First-principles data

tetragonal AgTaN2 [I-42d] by DFT (r2SCAN) (remark: without LO-TO splitting) => highest zone-center phonon 950 cm⁻¹
monoclinic tantalum oxide nitride (TaON) [C2/m] by DFT (r2SCAN) (remark: without LO-TO splitting) => highest zone-center phonon 961 cm⁻¹; vs observed: TaON (P21/c): highest zone-centre phonon = 835 cm⁻¹ (powder, Raman at ambient conditions)
orthorhombic GaNb3O9 [Pmc21] by DFT (r2SCAN) (remark: without LO-TO splitting) => highest zone-center phonon 991 cm⁻¹
rhombohedral Mg8Sc15AlO32 [R-3m] by PBE0 (remark: without LO-TO splitting) => highest zone-center phonon 660 cm⁻¹
cubic In2SiF6 [Fm-3m] by PBE0 (remark: without LO-TO splitting) => highest zone-center phonon 717 cm⁻¹
monoclinic gadolinium molybdate by DFT (r2SCAN) (remark: without LO-TO splitting) => highest zone-center phonon 929 cm⁻¹
YMoO3 [Pnma] by DFT (r2SCAN) (remark: without LO-TO splitting) => highest zone-center phonon 644 cm⁻¹
monoclinic Pb2WO5 [C2/m] by r2SCAN+U (remark: without LO-TO splitting) => highest zone-center phonon 945 cm⁻¹; vs observed: highest zone-centre phonon = 923 cm⁻¹ (powder, Raman and infrared spectroscopy)
TeSO4 [Cc] by DFT (r2SCAN) (remark: without LO-TO splitting) => highest zone-center phonon 1028 cm⁻¹
scheelite scandium orthovanadate by DFT (r2SCAN) (remark: without LO-TO splitting) => highest zone-center phonon 839 cm⁻¹; vs observed: highest zone-centre phonon = 826.1 cm⁻¹ (powder, Raman)
monoclinic Ag2Ti4O9 [C2/m] by DFT (r2SCAN) (remark: without LO-TO splitting) => highest zone-center phonon 953 cm⁻¹
monoclinic Ba6Sc2Ga4O15 [Cc] by DFT (r2SCAN) (remark: without LO-TO splitting) => highest zone-center phonon 728 cm⁻¹
monoclinic silver orthovanadate (Ag3VO4) [C2/c] by hybrid DFT (HSE06) (remark: without LO-TO splitting) => highest zone-center phonon 873 cm⁻¹; vs observed: highest zone-centre phonon = 822 cm⁻¹ (powder, 295 K, Raman spectroscopy)
cubic MnSc2O4 [Fd-3m] by r2SCAN+U (remark: without LO-TO splitting) => highest zone-center phonon 629 cm⁻¹
trigonal LaHfSbO6 [P312] by hybrid DFT (HSE06) (remark: without LO-TO splitting) => highest zone-center phonon 675 cm⁻¹
SmNbO4 [C2/c] by DFT (r2SCAN) (remark: without LO-TO splitting) => highest zone-center phonon 810 cm⁻¹; vs observed: highest zone-centre phonon = 808.7 cm⁻¹ (polycrystal, Raman)
wolframite-type MgWO4 [P2/c] by DFT (r2SCAN) (remark: without LO-TO splitting) => highest zone-center phonon 921 cm⁻¹; vs observed: highest zone-centre phonon = 917 cm⁻¹ (Raman spectroscopy)
trigonal Ba3MgTaNbO9 [P3m1] by DFT (r2SCAN) (remark: without LO-TO splitting) => highest zone-center phonon 802 cm⁻¹
tetragonal SrCu2O2 [I41/amd] by DFT (r2SCAN) (remark: without LO-TO splitting) => highest zone-center phonon 609 cm⁻¹
Y15GaGe16O56 [Cm] by DFT (r2SCAN) (remark: without LO-TO splitting) => highest zone-center phonon 799 cm⁻¹
dolomite-type SrSn(BO3)2 [R-3] by DFT (r2SCAN) (remark: without LO-TO splitting) => highest zone-center phonon 1241 cm⁻¹
pyrochlore lutetium stannate by DFT (r2SCAN) (remark: without LO-TO splitting) => highest zone-center phonon 764 cm⁻¹
Hf3ZrO8 [P-1] by hybrid DFT (HSE06) (remark: without LO-TO splitting) => highest zone-center phonon 771 cm⁻¹
orthorhombic gadolinium scandium oxide by DFT (r2SCAN) (remark: without LO-TO splitting) => highest zone-center phonon 663 cm⁻¹; vs observed: highest zone-centre phonon = 669 cm⁻¹ (single crystal, polarized Raman scattering at room temperature)